blue gold (AuIn2), -0.75% uniaxial strain along [111]
functional: DFT (PBEsol)
volume: 23.3 Å³/atom
experiment: unstrained AuIn2 (Fm-3m): volume 22.91 Å³/atom (diffraction)

monoclinic TaMo3Se6Te2 in Cm
functional: PBEsol+DMFT
largest screened d-shell local moment in the paramagnetic phase: 0.248 μB
largest instantaneous d-electron local moment: 1.781 μB
quasiparticle mass renormalization: 1.074

orthorhombic SrMoO3 in Imma, +2.25% shear strain between [100] and [001]
functional: AM05+U
remark: doubtful
density of states within about 0.2 eV of the Fermi energy: 0.402 states/eV per atom

orthorhombic Ti2CuAl in Pmmm, at 4 GPa
functional: EAM (force field)
remark: doubtful: it relaxed to a cell whose proportions differ from the given one's by over 8%
volume: 15.5 Å³/atom

hexagonal GeSSe in P6_3mc
functional: r2SCAN+rVV10
volume: 21.3 Å³/atom

monoclinic ZrTi4Ir in C2/m
functional: r2SCAN meta-GGA
density of states within about 0.2 eV of the Fermi energy: 0.979 states/eV per atom

monoclinic ZrTeSe4 in C2/m, -3% biaxial strain in the (100) plane
functional: HSE06+D3
volume: 25.9 Å³/atom

TiMn2Fe5 in I4/mmm, at 10 GPa
functional: DFT (PBEsol)
remark: doubtful
net magnetization: 0.47 μB/atom